DFT results

formula & space group & system & method & remark & result & measured \\
\hline
neodymium orthophosphate (NdPO$_4$) & P2$_1$/c & - & HSE06+D3 & - & formation energy per atom -3.21 eV atom⁻¹ & formation enthalpy = -1965 kJ/mol (monazite, powder, 298.15 K, high temperature drop solution calorimetry) \\
(NH$_4$)$_6$Sb$_4$(SO$_4$)$_3$F$_{12}$ & P3 & - & HSE06+D3 & - & mean atomic volume 10.2 Å³/atom & - \\
CCoTS (Cu$_2$CoSnS$_4$) & I$\bar{4}$2m & - & HSE06+D3 & D3 may have made this false & formation energy per atom -0.56 eV atom⁻¹ & - \\
lithium triniobate (LiNb$_3$O$_8$) & P2$_1$/c & - & revPBE+D3 & - & mean atomic volume 11.4 Å³/atom & volume = 11.40 Å³/atom (diffraction) \\
lanthanum copper oxysulfide (LaCuOS) & P4/nmm & - & r2SCAN+D4 & - & calculated smallest direct gap 1.93 eV & band gap = 3.1 eV \\
RbCu$_2$VS$_4$ & Ama2 & - & PBEsol & - & mean atomic volume 22.1 Å³/atom & volume = 22.71 Å³/atom (293 K, diffraction) \\
alpha-aluminium oxide & R$\bar{3}$c & - & PBEsol & - & a 4.774 Å; c-axis length 13.014 Å & a = 4.76, c = 12.99 Å (corundum, room temperature or extrapolated to static limit) \\
CsPbI2Br & Pnma & - & r2SCAN0 & - & calculated bandgap 3.25 eV & - \\
monoclinic zinc tungstate & - & - & r2SCAN+D4 & - & formation energy per atom -2.17 eV atom⁻¹ & formation enthalpy = -1231 kJ/mol (298 K, Kubaschewski's thermochemical tables) \\
CeCoIn5 & P4/mmm & - & rev-vdW-DF2 & - & Ce spin magnetic moment m$_s$ 0.76 Bohr magnetons; Co spin magnetic moment m$_s$ 0.01 Bohr magnetons & - \\
PbAlO(BO$_3$) & Pnma & - & BLYP & - & K$_0$ 65 GPa & - \\
dicalcium nitride (Ca$_2$N) & R$\bar{3}$m & - & HSE06+D3 & - & K$_0$ 41 GPa & bulk modulus = 48.9 GPa (powder, synchrotron XRD in a diamond anvil cell without pressure medium) \\
ScSI & Pmmn & geometry from r2SCAN plus rVV10 nonlocal correlation & r2SCAN+rVV10 with independent particles and HSE06's gap, where absorption reaches 1 per μm & by direct transitions alone, 0.22 eV above the indirect gap & calculated E$_g$^opt 2.85 eV & - \\
Sr$_2$CuO$_2$Br$_2$ & I4/mmm & - & BLYP & it relaxed far from the starting structure & Cu spin magnetic moment m$_s$ 0.00 Bohr magnetons & - \\
orthorhombic Ag$_8$GeS$_6$ & - & - & revPBE & it relaxed far from the starting structure & mean atomic volume 21.9 Å³/atom & volume = 19.99 Å³/atom (diffraction) \\
palladium (Pd) & Fm$\bar{3}$m & - & vdW-DF-cx & - & a 3.885 Å & a = 3.89 Å (fcc, 298 K) \\